{"formula": "BaAg2SnS4", "sg": "I222", "experimental value": "volume = 24.78 Å³/atom (diffraction)", "xc": "revPBE", "volume [Å³/atom]": 27.5}
{"formula": "Tl2SnS3", "sg": "C2/m", "experimental value": "volume = 27.15 Å³/atom (diffraction)", "xc": "rVV10", "volume [Å³/atom]": 28.1}
{"formula": "wurtzite MgTe", "experimental value": "volume = 32.42 Å³/atom (diffraction)", "xc": "r2SCAN0", "volume [Å³/atom]": 33.5}
{"formula": "Nowotny–Juza LiCdP", "xc": "vdW-DF-cx", "volume [Å³/atom]": 18.6}
{"formula": "NaAlGe", "sg": "P4/nmm", "experimental value": "volume = 21.46 Å³/atom (diffraction)", "xc": "revTPSS", "volume [Å³/atom]": 21.1}
{"formula": "scheelite-type EuWO4", "xc": "PBE+D3", "remark": "D3 may have made this false", "volume [Å³/atom]": 14.1}
{"formula": "δ-Er2S3", "sg": "P21/m", "experimental value": "volume = 22.95 Å³/atom (diffraction)", "xc": "HSE06+D3", "volume [Å³/atom]": 22.1}
{"formula": "CsGdHgSe3", "sg": "Cmcm", "experimental value": "volume = 30.58 Å³/atom (153 K, diffraction)", "xc": "AM05", "volume [Å³/atom]": 31.9}